{"compound": "ZrTaSi2", "space_group": "Pmmm", "method": "PET-MAD-S 1.6 (machine-learned potential)", "lowest optical phonon at the zone centre (negative if imaginary) [cm⁻¹]": -138.4}
{"compound": "anatase titanium dioxide", "system": "initial symmetry C2/c", "method": "PBEsol", "lowest optical phonon at the zone centre (negative if imaginary) [cm⁻¹]": 140.1, "mean electronic relative permittivity": 6.716, "long-wavelength refractive index (mean over directions)": 2.591, "birefringence (extraordinary less ordinary index)": -0.113, "experimental value": "electronic permittivity = 6.25 (anatase, single crystal, from square of refractive index), refractive index = 2.5 (anatase, visible light, approximate average value), size of the birefringence = 0.0732 (anatase, at 589 nm, 298 K)"}
{"compound": "CdZr2NiIn", "space_group": "Cmmm", "method": "PET-OMat-S (machine-learned potential)", "lowest optical phonon at the zone centre (negative if imaginary) [cm⁻¹]": 66.31}
{"compound": "HfRuWN3", "space_group": "I4mm", "method": "PET-OMat-S (machine-learned potential)", "lowest optical phonon at the zone centre (negative if imaginary) [cm⁻¹]": -84.53}
{"compound": "OsRuAs4", "space_group": "P2/m", "system": "+0.75% uniaxial deformation along [001]", "method": "PBE", "lowest optical phonon at the zone centre (negative if imaginary) [cm⁻¹]": 129.0}
{"compound": "W3MoO12", "space_group": "P4", "system": "biaxial ε∥ = -1.5%, (001) plane", "method": "PBE", "lowest optical phonon at the zone centre (negative if imaginary) [cm⁻¹]": -179.8}
{"compound": "HfSnSi2O8", "space_group": "I-4m2", "method": "SevenNet-0+D3(BJ) (machine-learned potential)", "lowest optical phonon at the zone centre (negative if imaginary) [cm⁻¹]": 136.7}
{"compound": "InAlAsSb", "space_group": "Pmm2", "method": "PET-MAD-S 1.6 (machine-learned potential)", "lowest optical phonon at the zone centre (negative if imaginary) [cm⁻¹]": 59.32}
{"compound": "InGa2N3", "space_group": "I-4m2", "method": "r2SCAN", "lowest optical phonon at the zone centre (negative if imaginary) [cm⁻¹]": 126.6}
{"compound": "LiAgCl2", "space_group": "Pmn21", "method": "SevenNet-0 (machine-learned potential)", "lowest optical phonon at the zone centre (negative if imaginary) [cm⁻¹]": 24.19}
{"compound": "gamma-titanium aluminide", "method": "PBEsol", "lowest optical phonon at the zone centre (negative if imaginary) [cm⁻¹]": 270.7}
{"compound": "Rb2PbSnBr6", "space_group": "P4/mmm", "method": "PET-OMat-S+D3(BJ) (machine-learned potential)", "lowest optical phonon at the zone centre (negative if imaginary) [cm⁻¹]": -26.02}
{"compound": "Cd2Hg2S3Se", "space_group": "P3m1", "system": "biaxial ε∥ = -2%, (10-10) plane", "method": "Stillinger-Weber (force field)", "lowest optical phonon at the zone centre (negative if imaginary) [cm⁻¹]": 43.17}
{"compound": "omega-phase niobium", "method": "PBEsol", "lowest optical phonon at the zone centre (negative if imaginary) [cm⁻¹]": -174.8}
{"compound": "α-tin monoxide", "system": "biaxial ε∥ = +0.5%, (001) plane", "method": "PBE+D3(BJ)", "lowest optical phonon at the zone centre (negative if imaginary) [cm⁻¹]": 109.0}
{"compound": "Li2SrGa2", "space_group": "I4/mmm", "method": "PBE", "lowest optical phonon at the zone centre (negative if imaginary) [cm⁻¹]": 67.69}
{"compound": "δ-tungsten mononitride", "system": "at 8 GPa", "method": "PBE", "lowest optical phonon at the zone centre (negative if imaginary) [cm⁻¹]": 473.9}
{"compound": "Y2Sc2InN5", "space_group": "R3m", "method": "PET-OMAD-S (machine-learned potential)", "lowest optical phonon at the zone centre (negative if imaginary) [cm⁻¹]": 87.07}
{"compound": "Li2MnCoP2", "space_group": "P-4m2", "system": "biaxial ε∥ = -0.5%, (001) plane", "method": "PBEsol", "lowest optical phonon at the zone centre (negative if imaginary) [cm⁻¹]": 232.9}
{"compound": "cubic rubidium selenide", "method": "r²SCAN+D3(BJ)-ATM", "lowest optical phonon at the zone centre (negative if imaginary) [cm⁻¹]": 78.57, "mean electronic relative permittivity": 3.110, "long-wavelength refractive index (mean over directions)": 1.764, "birefringence (extraordinary less ordinary index)": 0.000}
{"compound": "GeInSbS4", "space_group": "I-4m2", "method": "PET-OMat-S (machine-learned potential)", "lowest optical phonon at the zone centre (negative if imaginary) [cm⁻¹]": -140.0}
{"compound": "L12 LuAl3", "space_group": "Pm-3m", "system": "-1% biaxial strain in the (001) plane", "method": "PET-OMAD-S (machine-learned potential)", "lowest optical phonon at the zone centre (negative if imaginary) [cm⁻¹]": 156.8}
{"compound": "GaAs (gallium arsenide)", "space_group": "R-3m", "method": "PBE+D3(BJ)", "lowest optical phonon at the zone centre (negative if imaginary) [cm⁻¹]": 48.00}
{"compound": "thortveitite-type In2Ge2O7", "space_group": "C2/m", "system": "+2% uniaxial strain along [010]", "method": "PBEsol", "lowest optical phonon at the zone centre (negative if imaginary) [cm⁻¹]": -58.52, "mean electronic relative permittivity": 3.948, "long-wavelength refractive index (mean over directions)": 1.987}
{"compound": "LuScO2I2", "space_group": "P4mm", "method": "PBE+D3(BJ)", "lowest optical phonon at the zone centre (negative if imaginary) [cm⁻¹]": 37.02, "mean electronic relative permittivity": 5.485, "long-wavelength refractive index (mean over directions)": 2.342, "birefringence (extraordinary less ordinary index)": -0.264}
{"compound": "InBSF4", "space_group": "F-43m", "method": "SevenNet-l3i5 (machine-learned potential)", "lowest optical phonon at the zone centre (negative if imaginary) [cm⁻¹]": -100.1}
{"compound": "AlPO4", "space_group": "I-4", "system": "-2% biaxial strain in the (001) plane", "method": "r2SCAN", "lowest optical phonon at the zone centre (negative if imaginary) [cm⁻¹]": 138.8, "mean electronic relative permittivity": 2.127, "long-wavelength refractive index (mean over directions)": 1.458, "birefringence (extraordinary less ordinary index)": 0.008, "experimental value": "unstrained AlPO4 (P3221): electronic permittivity = 2.32 (in the basal plane, optical value quoted from Weber's handbook); unstrained AlPO4 (berlinite, P3121): refractive index = 1.524 (at 589 nm)"}
{"compound": "ScGaN2", "space_group": "R-3m", "method": "PET-OMAD-S (machine-learned potential)", "lowest optical phonon at the zone centre (negative if imaginary) [cm⁻¹]": 147.0}
{"compound": "CsK", "space_group": "Pm-3m", "system": "-3% biaxial strain in the (001) plane", "method": "PBEsol", "remark": "doubtful: the differences between the cells may be largely numerical noise or rounding", "lowest optical phonon at the zone centre (negative if imaginary) [cm⁻¹]": 54.75}
{"compound": "C40 tungsten disilicide", "method": "PBEsol", "lowest optical phonon at the zone centre (negative if imaginary) [cm⁻¹]": 154.3}
{"compound": "La2Si2O7 (lanthanum disilicate)", "space_group": "Fd-3m", "system": "-0.8% uniaxial deformation along [001]", "method": "MACE-MPA-0+D3(BJ) (machine-learned potential)", "lowest optical phonon at the zone centre (negative if imaginary) [cm⁻¹]": 52.43}
{"compound": "K2HfWF12", "space_group": "Cmmm", "method": "PET-MAD-S 1.6 (machine-learned potential)", "lowest optical phonon at the zone centre (negative if imaginary) [cm⁻¹]": -39.02}